Computed values

Crystal  Space group  System  Method  Remark  Result  lab value
C12H12N2Te2  P-1  at 1 GPa  HSE06+D3  -  calculated band gap 2.12 eV  -
tetragonal Ti<sub>2</sub>VSi<sub>2</sub>  No. 127  -  revTPSS  -  average DOS within approximately ±0.2 eV of the Fermi level 0.533 states/eV per atom  -
1:2 ordered perovskite Ba<sub>3</sub>NiNb<sub>2</sub>O<sub>9</sub>  -  -2.25% uniaxial strain parallel to [11-20]  hybrid DFT (HSE06)  -  magnetic moment 0.13 μB per atom  unstrained Ba3NiNb2O9 (P-3m1): saturation moment per atom = 0.1467 μB (polycrystal, in a saturating field, 1.4 K, high-field DC magnetization)
triclinic BiSb<sub>3</sub>P<sub>4</sub>Se<sub>4</sub>  No. 1  at the lattice parameters of BiSb<sub>3</sub>P<sub>4</sub>S<sub>4</sub>  HSE06+D3(BJ)  -  calculated direct gap E<sub>g</sub>,dir 1.225 eV  -
C6H10N2O4  Ibam  at 4.5 GPa  r²SCAN+D4  -  average volume per atom 7.0 Å³/atom  C6H10N2O4 (Ibam) at ambient pressure: volume = 8.17 Å³/atom (293 K, diffraction)
tetragonal Cr<sub>2</sub>NiAg  No. 123  -  DFT (PBEsol)  -  magnetic moment 0.00 μB per atom  -
monoclinic KAgHgS<sub>2</sub>  No. 12  +3% equibiaxial strain in (010), other strain components zero  hybrid DFT (HSE06)  -  calculated band gap 1.18 eV  -
orthorhombic Fe<sub>3</sub>Pd  No. 71  -  PBEsol+DMFT  -  calculated band gap 0.00 eV  -
palmierite-type Ba<sub>3</sub>Nb<sub>2</sub>O<sub>8</sub>  -  ε<sub>biax</sub> = +1% in the (0001) plane  revTPSS  -  electron band mass 0.43 m_e  -
TaV4Mo  Cmmm  -  HISS  -  average DOS within approximately ±0.2 eV of the Fermi level 0.870 states/eV per atom  -
Ti3Te4  R-3m  -  DFT (LDA)  -  average DOS within approximately ±0.2 eV of the Fermi level 0.866 states/eV per atom  -
Cu5Ge  C2/m  -3.6% biaxial strain in the (100) plane  DFT (r2SCAN)  -  average volume per atom 11.7 Å³/atom  -
trigonal ReCl<sub>6</sub>  No. 162  ε<sub>biax</sub> = -1% in the (0001) plane  rev-vdW-DF2  -  average DOS within approximately ±0.2 eV of the Fermi level 0.657 states/eV per atom; spin polarization P close to the Fermi level 53.78 %; largest local magnetic moment (spin contribution) 0.747 μ_B; strain energy E<sub>s</sub> 1.144 meV per atom; mean in-plane stress (negative in compression) -0.472 GPa  -
tetragonal Fe<sub>2</sub>Rh<sub>5</sub>Cu  No. 139  -  DFT (PBEsol)  -  average DOS within approximately ±0.4 eV of the Fermi level 1.221 states/eV per atom; largest local magnetic moment (spin contribution) 2.758 μ_B  -
Pb4SSeTe2  Pmm2, no. 25  -  PET-OMAD-S (machine-learned potential)  -  configurational energy (Pmmm ordering taken as zero) -30.21 meV per atom  -
monoclinic IrPt<sub>2</sub>PdSi<sub>4</sub>  No. 6  +2% equibiaxial strain in (010), other strain components zero  DFT (LDA)  -  average DOS within approximately ±0.2 eV of the Fermi level 0.231 states/eV per atom; strain energy E<sub>s</sub> 15.58 meV per atom; mean in-plane stress (negative in compression) 8.120 GPa  -
rhombohedral Sr<sub>3</sub>As<sub>2</sub>  No. 167  -  DFT (PBEsol)  -  electron band mass 0.16 m_e  -
rhombohedral Sc<sub>2</sub>V<sub>3</sub>Cu  No. 166  -  PBEsol+DMFT  -  max. long-lived d moment (PM state) 0.450 μ_B; largest unscreened (instantaneous) d-shell local moment 2.017 μ_B; ratio of the quasiparticle effective mass to the band mass 1.317  -
hexagonal TaRu<sub>2</sub>  No. 181  external pressure of 6 GPa  DFT (r2SCAN)  -  lattice parameter a 4.790 angstrom; unit cell dimension c 6.773 angstrom; crystallographic density D<sub>x</sub> 14.18 g/cm^3; average nearest-neighbor distance 2.636 angstrom; shortest Ta–X distance (X in the first shell) 2.636 angstrom; longest Ta–neighbour distance in the first coordination sphere 2.787 angstrom  -
tetragonal Pb<sub>2</sub>Sn<sub>2</sub>SSe<sub>3</sub>  No. 99  -  DFT (PBEsol)  -  bulk modulus K 54 GPa  -
trigonal CdHgZn<sub>4</sub>Te<sub>6</sub>  No. 156  -  MACE-MPA-0+D3(BJ) (machine-learned potential)  -  lowest q = 0 optical phonon frequency ν<sub>opt</sub> (minus sign if imaginary) 18.12 cm^-1  -
monoclinic NbCrTi<sub>4</sub>Si<sub>2</sub>C<sub>8</sub>  No. 6  -  hybrid DFT (HSE06)  -  enthalpy of formation -0.06 eV per atom  -
rhombohedral Ni<sub>2</sub>S<sub>3</sub>  No. 148  -  hybrid DFT (HSE06)  -  average DOS within approximately ±0.2 eV of the Fermi level 0.464 states/eV per atom  -
Hf4C2GeZn  P-6m2  -  hybrid DFT (HSE06)  -  calculated band gap 0.00 eV  -
Fe5Co2Ni5  C2/m  -  optPBE-vdW  -  magnetic moment 1.58 μB per atom  -
CaHOBr  P63mc  -  hybrid DFT (HSE06)  -  calculated band gap 5.80 eV  -
rhombohedral PdHgF<sub>6</sub>  No. 148  -  AM05  doubtful: it includes the strain energy of another functional's geometry  enthalpy of formation -1.25 eV per atom  -
MgCdCo2Ni2In2  P-4m2  at 6 GPa  DFT (PBEsol)  -  lattice parameter a 4.242 angstrom; unit cell dimension c 6.090 angstrom; crystallographic density D<sub>x</sub> 9.115 g/cm^3; average nearest-neighbor distance 2.603 angstrom; shortest Ni–X distance (X in the first shell) 2.594 angstrom; longest Ni–neighbour distance in the first coordination sphere 2.628 angstrom  -
tetragonal CdZnGeSe<sub>4</sub>  No. 82  ε<sub>biax</sub> = -3% in the (001) plane  DFT (r2SCAN)  -  electron band mass 0.17 m_e  -
tetragonal Fe<sub>2</sub>PtAl<sub>3</sub>  No. 123  -  DFT (r2SCAN)  -  average volume per atom 12.3 Å³/atom  -
Na3SbS4  I-43m  -  hybrid DFT (HSE06)  -  calculated direct gap E<sub>g</sub>,dir 3.010 eV  -
Al3Ga3S6TeSe2  Cm  +1% biaxial strain in the (001) plane  DFT (r2SCAN)  -  harmonic mean of the directional hole effective masses 0.792 m_e; strain energy E<sub>s</sub> 1.097 meV per atom; mean in-plane stress (negative in compression) 0.803 GPa  -